Simulation summary

Crystal  Symmetry  System  Method  Remark  Result  observed
YZn2Sn2  No. 129  -  AM05  -  DOS within ~0.2 eV of E_F 0.481 states/eV per atom  -
Cu2Ni3Sn2  No. 12  at 3 GPa  TM  -  DOS within ~0.2 eV of E_F 0.583 states/eV per atom  -
PdNi2AgIn6  No. 6  -  r²SCAN  -  DOS within ~0.2 eV of E_F 0.248 states/eV per atom  -
YAu4Li2  No. 139  on the lattice of YAu4Ag2  GGA-PBEsol  -  DOS within ~0.2 eV of E_F 0.459 states/eV per atom  -
Cs3In3P2  R-3m  on the lattice of Cs3Ag3P2  LDA  -  DOS within ~0.2 eV of E_F 0.956 states/eV per atom  -
CaIrAl4Si2  No. 123  +3.6% shear strain between [100] and [001]  optB88-vdW  -  DOS within ~0.2 eV of E_F 0.205 states/eV per atom; E_strained − E_unstrained 3.776 meV per atom; shear stress σ_s 1.813 GPa  -
TaPd6Al  No. 123  +2% uniaxial strain along [001]  LDA  -  DOS within ~0.2 eV of E_F 0.123 states/eV per atom  -
TiMo2SSe5  No. 156  -  HSE  doubtful  DOS within ~0.2 eV of E_F 0.254 states/eV per atom  -
ZrVS3Se  No. 6  -1.5% uniaxial strain along [010]  optB88-vdW+SOC  -  DOS within ~0.2 eV of E_F 0.494 states/eV per atom; largest local magnetic moment (spin contribution) 1.091 μ_B; maximum magnitude of the site-projected orbital moment 0.026 μ_B  -
Hf2Ir3Ni3  No. 47  -0.75% biaxial strain in the (010) plane  LDA  -  DOS within ~0.2 eV of E_F 0.854 states/eV per atom  -
Rh4NiCu5  No. 156  +1% biaxial strain in the (0001) plane, other dimensions held  GGA-PBEsol  doubtful  DOS within ~0.2 eV of E_F 1.080 states/eV per atom  -
CeRu2BP  Cmcm  -  GGA-PBEsol  -  DOS within ~0.2 eV of E_F 1.055 states/eV per atom; G_H 69.86 GPa; isotropic Young's modulus in the Voigt–Reuss–Hill (VRH) scheme 187.6 GPa; polycrystalline Poisson's ratio ν (Hill average) 0.343; speed of sound (longitudinal, polycrystalline) 5.867 km s⁻¹; v_t (polycrystal) 2.870 km s⁻¹  -
A15 Cr3Ir  -  -1.5% biaxial strain in the (001) plane  LDA  -  DOS within ~0.2 eV of E_F 1.457 states/eV per atom  -
Pt5NiGe3  No. 38  at 6 GPa  r²SCAN  -  DOS within ~0.2 eV of E_F 0.251 states/eV per atom  -
ordered Mg0.25Cd0.75  No. 59  -  r²SCAN  -  DOS within ~0.2 eV of E_F 0.260 states/eV per atom  -
U2Pd2Sn  No. 127  -  GGA-PBEsol  -  DOS within ~0.2 eV of E_F 3.043 states/eV per atom; electron spin polarization in an energy window around E_F 75.54 %; largest local magnetic moment (spin contribution) 1.834 μ_B  ordered moment 2 μB (for U, 10 K, neutron diffraction)
Fe3Mo  No. 223  on the lattice of CrFe3  GGA-PBEsol  -  DOS within ~0.2 eV of E_F 0.792 states/eV per atom; electron spin polarization in an energy window around E_F -34.00 %; G_H 108.2 GPa; isotropic Young's modulus in the Voigt–Reuss–Hill (VRH) scheme 293.3 GPa; elastic tensor component C11 617.4 GPa; elastic tensor component C12 195.4 GPa  -
V3Mn3Ge2  No. 25  -  SG4  -  DOS within ~0.2 eV of E_F 0.793 states/eV per atom  -
C11b Cr2Al  I4/mmm  +1.5% uniaxial strain along [001], other dimensions held  LDA  -  DOS within ~0.2 eV of E_F 0.840 states/eV per atom; ⟨v_F⟩ 2.817 10⁵ m/s; E_strained − E_unstrained 2.623 meV per atom; tension-positive uniaxial stress 4.638 GPa  -
CdSn2HgSe4  No. 10  on the lattice of MgSn2HgSe4  r²SCAN  -  DOS within ~0.2 eV of E_F 0.241 states/eV per atom  -
Pt2In3  No. 164  -3% uniaxial strain along [0001]  vdW-DF-cx  -  DOS within ~0.2 eV of E_F 0.251 states/eV per atom; tension-positive uniaxial stress -4.576 GPa  -
MoNi4Pd2Zn  P-4m2  -  HSE  -  DOS within ~0.2 eV of E_F 0.189 states/eV per atom  -
Rh4Fe  R-3m  -  HSE  -  DOS within ~0.2 eV of E_F 0.634 states/eV per atom; electron spin polarization in an energy window around E_F -6.13 %; largest local magnetic moment (spin contribution) 3.530 μ_B  -
rhombohedral arsenic  -  -  LDA+SOC  -  DOS within ~0.2 eV of E_F 0.111 states/eV per atom  -